r2SCAN gives tetragonal SrTiO3 [I4/mcm] an average volume per atom of 12.0 Å3/atom. Experimentally, it has a volume of 11.84 Å³/atom (diffraction).

PBEsol gives TiGeO4 [Cmmm] an average volume per atom of 9.9 Å3/atom.

r2SCAN+rVV10 gives wurtzite ZnS [P63mc] an average volume per atom of 19.4 Å3/atom. As measured, it has a volume of 19.81 Å³/atom (diffraction).

SevenNet-l3i5+D3(BJ) (machine-learned potential) predicts that α-LiErO2 has an average volume per atom of 12.2 Å3/atom. Experimentally, it has a volume of 12.53 Å³/atom (diffraction).